At the r2SCAN meta-GGA level, Ag3Cu3Sn2 (space group Pm) (+1% uniaxial strain along [001]) shows a unit cell dimension a of 4.845 Å, a b-axis lattice constant of 4.523 Å, a lattice parameter c of 6.047 Å, a mass per unit volume of 9.420 g/cm3, an average distance from each atom to its closest neighbor of 2.733 Å and a d_min(Sn–first shell) of 2.693 Å. According to r2SCAN meta-GGA, TaW₂N₃ (space group R32) (+2% biaxial strain in the (0001) plane) has a unit cell dimension a of 5.108 Å, a lattice parameter c of 8.530 Å, a mass per unit volume of 15.27 g/cm3, an average distance from each atom to its closest neighbor of 2.216 Å, a d_min(N–first shell) of 2.215 Å and a first-shell N bond distance (max.) of 2.223 Å. Measurements on BaSe3 (P-421m) find a = 7.287, c = 4.252 Å (single crystal, single-crystal X-ray diffraction) and a density of 5.52 g/cm³ (BaS3 type, X-ray powder diffraction). According to r2SCAN meta-GGA, BaSe3 (space group P-421m) has a unit cell dimension a of 7.354 Å, a lattice parameter c of 4.281 Å, a mass per unit volume of 5.368 g/cm3, an average distance from each atom to its closest neighbor of 2.630 Å, a d_min(Ba–first shell) of 3.377 Å and a first-shell Ba bond distance (max.) of 4.281 Å. At the DFT (PBEsol) level, ScBa₂NbO₆ (space group P4/mmm) (+4.5% biaxial strain in the (001) plane) shows a unit cell dimension a of 4.283 Å, a lattice parameter c of 8.077 Å, a mass per unit volume of 5.699 g/cm3, an average distance from each atom to its closest neighbor of 2.211 Å, a d_min(Nb–first shell) of 1.907 Å and a first-shell Nb bond distance (max.) of 2.142 Å. According to DFT (PBEsol), ordered Ba₀.₂₅Sr₀.₇₅SiN₂ (space group Cm) (+1.5% biaxial strain in the (001) plane) has a unit cell dimension a of 11.26 Å, a b-axis lattice constant of 5.611 Å, a lattice parameter c of 7.261 Å, a mass per unit volume of 4.521 g/cm3, an average distance from each atom to its closest neighbor of 1.956 Å and a d_min(Sr–first shell) of 2.575 Å. At the DFT (PBEsol) level, ScMn₂Sb₂ (space group P3̄m1) shows a unit cell dimension a of 4.260 Å, a lattice parameter c of 6.699 Å, a mass per unit volume of 6.283 g/cm3, an average distance from each atom to its closest neighbor of 2.654 Å, a d_min(Sc–first shell) of 2.936 Å and a first-shell Sc bond distance (max.) of 2.936 Å. At the DFT (PBEsol) level, NaAgIn2S4 (space group C2/m) shows a unit cell dimension a of 14.55 Å, a b-axis lattice constant of 3.766 Å, a lattice parameter c of 6.457 Å, a mass per unit volume of 5.043 g/cm3, an average distance from each atom to its closest neighbor of 2.650 Å and an interaxial angle β in the conventional cell of 114.5 deg. At the DFT-LDA level, Ti3Co3GeSi2 (space group P-6) shows a unit cell dimension a of 5.962 Å, a lattice parameter c of 3.633 Å, a mass per unit volume of 6.670 g/cm3, an average distance from each atom to its closest neighbor of 2.373 Å, a d_min(Si–first shell) of 2.286 Å and a first-shell Si bond distance (max.) of 2.564 Å. At the r2SCAN meta-GGA level, B4P2AsSb (space group Pmm2) shows a unit cell dimension a of 3.368 Å, a b-axis lattice constant of 6.745 Å, a lattice parameter c of 4.794 Å, a mass per unit volume of 4.603 g/cm3, an average distance from each atom to its closest neighbor of 2.031 Å and a d_min(P–first shell) of 1.992 Å. At the r2SCAN meta-GGA level, Lu₂ScAlO₆ (space group I4/m) shows a unit cell dimension a of 5.370 Å, a lattice parameter c of 7.602 Å, a mass per unit volume of 7.846 g/cm3, an average distance from each atom to its closest neighbor of 1.967 Å, a d_min(O–first shell) of 1.813 Å and a first-shell O bond distance (max.) of 2.311 Å. According to PBE+U, Li₆VMn₂F₁₈ (space group P321) has a unit cell dimension a of 8.579 Å and a lattice parameter c of 4.665 Å. At the DFT (PBE) level, Fe4VC2P (space group I4/mcm) shows a unit cell dimension a of 5.584 Å and a lattice parameter c of 9.690 Å. According to PBE+D3(BJ), ordered HfS₁.₅Se₀.₅ (space group P3m1) (+1.5% biaxial strain in the (0001) plane) has a unit cell dimension a of 3.687 Å, a lattice parameter c of 11.59 Å, a mass per unit volume of 6.478 g/cm3, an average distance from each atom to its closest neighbor of 2.574 Å, a d_min(S–first shell) of 2.544 Å and a first-shell S bond distance (max.) of 2.559 Å. As measured, LuPt2Si2 (I4/mmm) has a = 4.095, c = 9.939 Å (diffraction). According to r2SCAN meta-GGA, LuPt₂Si₂ (space group I4/mmm) has a unit cell dimension a of 4.141 Å, a lattice parameter c of 9.761 Å, a mass per unit volume of 12.33 g/cm3 and an average distance from each atom to its closest neighbor of 2.520 Å. According to PBE+U, NaMnIrO₄ (space group P4₃22) has a unit cell dimension a of 6.337 Å and a lattice parameter c of 8.632 Å. At the PBE+U level, RbFeSi₃O₈ (space group C2) shows a unit cell dimension a of 9.083 Å, a b-axis lattice constant of 13.70 Å, a lattice parameter c of 7.313 Å and an interaxial angle β in the conventional cell of 115.3 deg. At the PBE+U level, GdCo₄C (space group P6/mmm) shows a unit cell dimension a of 5.036 Å and a lattice parameter c of 6.672 Å. According to DFT (PBE), Pd2SeTe (space group P-6m2) (+2% biaxial strain in the (11-20) plane) has a unit cell dimension a of 4.093 Å, a lattice parameter c of 5.839 Å, a mass per unit volume of 8.437 g/cm3, an average distance from each atom to its closest neighbor of 2.719 Å, a d_min(Pd–first shell) of 2.708 Å and a first-shell Pd bond distance (max.) of 2.970 Å. According to r2SCAN meta-GGA, ordered SrHf₀.₅Ti₀.₅O₃ (space group Pmm2) (+1.5% biaxial strain in the (010) plane) has a unit cell dimension a of 4.086 Å, a b-axis lattice constant of 7.904 Å, a lattice parameter c of 4.118 Å, a mass per unit volume of 6.212 g/cm3, an average distance from each atom to its closest neighbor of 2.103 Å and a d_min(Ti–first shell) of 1.834 Å. At the DFT (PBE) level, MgPd₃ (space group Cmmm) (-3.6% uniaxial strain along [001]) shows a unit cell dimension a of 5.703 Å, a b-axis lattice constant of 7.626 Å, a lattice parameter c of 2.841 Å, a mass per unit volume of 9.232 g/cm3, an average distance from each atom to its closest neighbor of 2.772 Å and a d_min(Mg–first shell) of 2.772 Å. According to DFT (PBE), Hf2Zr3CN4 (space group I4mm) (+2% uniaxial strain along [110]) has a unit cell dimension a of 3.273 Å, a lattice parameter c of 22.95 Å, a mass per unit volume of 9.439 g/cm3, an average distance from each atom to its closest neighbor of 2.269 Å, a d_min(Zr–first shell) of 2.284 Å and a first-shell Zr bond distance (max.) of 2.347 Å. At the DFT (PBEsol) level, WTiSi₂ (space group Pmc2₁) (-2% uniaxial strain along [001]) shows a unit cell dimension a of 3.968 Å, a b-axis lattice constant of 4.828 Å, a lattice parameter c of 5.872 Å, a mass per unit volume of 8.499 g/cm3, an average distance from each atom to its closest neighbor of 2.496 Å and a d_min(W–first shell) of 2.507 Å. According to DFT (PBEsol), Y₃Si₆N₁₁ (space group P4bm) (-0.75% biaxial strain in the (110) plane) has a unit cell dimension a of 9.865 Å, a lattice parameter c of 4.810 Å, a mass per unit volume of 4.181 g/cm3, an average distance from each atom to its closest neighbor of 1.809 Å, a d_min(Si–first shell) of 1.667 Å and a first-shell Si bond distance (max.) of 1.747 Å. Experiment gives YB6 (Pm-3m) a = 4.1 Å (single crystal, X-ray diffraction) and a density of 3.72 g/cm³ (cubic, theoretical density). According to r2SCAN meta-GGA, YB₆ (space group Pm3̄m) has a unit cell dimension a of 4.090 Å, a mass per unit volume of 3.732 g/cm3, an average distance from each atom to its closest neighbor of 1.823 Å, a d_min(Y–first shell) of 3.004 Å and a first-shell Y bond distance (max.) of 3.004 Å.